Simulation summary

BEEF-vdW gives alpha-BeH₂ in Ibam, orthorhombic a mean atomic volume of 8.5 Å³ per atom. In the lab, it shows a volume of 8.09 Å³/atom (diffraction).
PBE0 gives B2 FeAl (remark: in its own antiferromagnetic order) a net spin moment of 0.00 Bohr magnetons per atom.
revTPSS gives pyrochlore Nd₂Zr₂O₇ a mean atomic volume of 13.9 Å³ per atom. Experiment gives Nd2Zr2O7 (Fd-3m) a volume of 13.86 Å³/atom (diffraction).
revPBE+D3 gives K2Si4O9 in P63/m a mean atomic volume of 12.2 Å³ per atom. Experimentally, it has a volume of 12.00 Å³/atom (diffraction).
MS2 predicts that K3B6O10Cl in R3m has a mean atomic volume of 13.0 Å³ per atom. Measurements on it find a volume of 12.99 Å³/atom (296 K, diffraction).
B3LYP predicts that ZnBr₂ in I4₁/acd, tetragonal (remark: it relaxed far from the starting structure) has a mean atomic volume of 40.4 Å³ per atom. Measurements on ZnBr2 (I41/acd) find a volume of 29.42 Å³/atom (diffraction).
rev-vdW-DF2 gives MoF₅ in C2/m, monoclinic an a-axis lattice constant of 9.606 angstrom, a lattice parameter b of 14.327 angstrom, a c-axis length of 5.163 angstrom and a ∠(a, c) of 96.25 °. When it is measured, a = 9.472, b = 14.12, c = 5.086 Å (single crystal, 100 K, single-crystal XRD, on the paper's own axes).
r2SCANh gives chalcopyrite CdGeP₂ in I4̄2d, tetragonal (remark: of the electrons alone, at long wavelengths) an optical index n of 3.16 and an optical anisotropy Δn of 0.0132. As measured, CdGeP2 (I-42d) has a refractive index of 3.15 (chalcopyrite, at 10600 nm) and a size of the birefringence of 0.0135 (at 2100 nm, optically positive, prism).
BEEF-vdW predicts that Nb₂C in Pnma, orthorhombic has an E_form of -0.50 eV atom⁻¹. As measured, Nb2C (phase not stated) has a formation enthalpy of -190 kJ/mol, or -0.65641 eV/atom (298 K).
DFT-r2SCAN predicts that olivine LiMgPO₄ (r2SCAN-D4 optimized structure) has a high-frequency dielectric constant ε∞ of 2.59.
MS2 predicts that CuCd(SeO₃)₂ in P2₁/c, monoclinic has a computed E_gap of 2.08 eV.
HSEsol predicts that hexagonal InGaO₃ in P6₃/mmc, hexagonal has an a-axis lattice constant of 3.292 angstrom and a c-axis length of 11.940 angstrom. In the lab, it shows a = 3.31, c = 12.039 Å (database record of J. Inorg. Nucl. Chem. 30).
HSE06+D3 predicts that Ni₃₁Si₁₂ in P321, trigonal has an a-axis lattice constant of 6.487 angstrom and a c-axis length of 12.015 angstrom. Experimentally, Ni31Si12 (P321) has a = 6.671 Å (trigonal P321, diffraction).
optB88-vdW gives Ba₄Ru₃O₁₀ in Cmce, orthorhombic an a-axis lattice constant of 5.782 angstrom, a lattice parameter b of 13.308 angstrom and a c-axis length of 13.117 angstrom. Measurements on it find a = 5.776, b = 13.271, c = 13.083 Å (single crystal, 295 K, single-crystal X-ray diffraction, on the paper's own axes).
rVV10 gives rock-salt CsH an a-axis lattice constant of 6.272 angstrom. Experiment gives CsH (Fm-3m) a = 6.39 Å (rock salt).
r2SCANh predicts that Sr₂CuO₂Cl₂ in I4/mmm, tetragonal has a spin moment of copper of 0.62 μ_B. In experiments on it, the ordered moment is 0.34 μB (for Cu, neutron scattering).